Calculated properties

Compound	Space group	Functional	Result	experiment
rhombohedral intermetallic Zr2Pd3CuIn2	R3m	r²SCAN	mass per unit volume 9.44 g/cm3; cohesive energy 4.68 eV/atom; DOS at the Fermi level 0.59 per eV per atom	-
CsKAu2	C2/c	r²SCAN	magnetization M 0.00 μ_B/atom	-
orthorhombic Ba2CaGaTe4I	Cmc2_1	HSE06, on r2SCAN's cells	HSE06 bandgap deformation potential dE_g/dlnV 0.70 eV; pressure derivative of the HSE06 energy gap -27.3 meV per GPa	-
tetragonal intermetallic MnRhPtZn	P4mm	PBEsol	calculated energy band gap 0.00 eV	-
orthorhombic antiperovskite Ca3PN	-	PBE	mass per unit volume 2.60 g/cm3; signed distance to the hull of all other phases (positive above) -94 meV atom⁻¹; cohesive energy 3.96 eV/atom	-
orthorhombic Li3MgO(PO4)	Pna2_1	r²SCAN	magnetization M 0.00 μ_B/atom	-
ClO2F	Cm	diffusion Monte Carlo on cohesion (with LDA's fixed nodes)	diffusion Monte Carlo cohesive energy 1.96 eV/atom	-
Fe2ZnGa5	Pnnm	r²SCAN	mass per unit volume 6.96 g/cm3; signed distance to the hull of all other phases (positive above) 34 meV atom⁻¹; cohesive energy 3.18 eV/atom; DOS at the Fermi level 0.01 per eV per atom	-
NaY2NbO6	P21/c	r²SCAN	mass per unit volume 5.10 g/cm3; signed distance to the hull of all other phases (positive above) 41 meV atom⁻¹; cohesive energy 6.57 eV/atom	-
tetragonal La2Fe2O3S2	I4/mmm	r²SCAN	largest site-resolved magnetic moment 3.21 μ_B; saturation magnetic polarisation Js 0.00 T; ferromagnetic stabilization energy relative to the lowest competing magnetic order -28 meV per magnetic atom	ordered moment 3.3 μB (anti-Sr2MnO2Mn2Sb2 type, tetragonal, for Fe, 1.8 K, neutron powder diffraction)
tetragonal actinium aluminum titanium oxide Ac2AlTiO6	I4/mmm	HSE06	calculated smallest valence-to-conduction band separation at the same k-point 2.12 eV; mass per unit volume 8.56 g/cm3	-
orthorhombic intermetallic ScMnBe4	Cmmm	r²SCAN	magnetization M 0.00 μ_B/atom	-
NaLiGeS3	P21	r2SCAN+rVV10	mass per unit volume 2.48 g/cm3; cohesive energy 3.67 eV/atom	-
Cs2CaH2Cl2	I4/mmm	HSE06	volume 29.1 Å³ per atom	-
cubic lanthanum fluoride LaF	Fm-3m	PBE	mass per unit volume 6.94 g/cm3; signed distance to the hull of all other phases (positive above) 391 meV atom⁻¹; cohesive energy 5.06 eV/atom; DOS at the Fermi level 0.45 per eV per atom	-
triclinic CrO2(OH)	P1	r²SCAN	E_f -1.56 eV/atom	-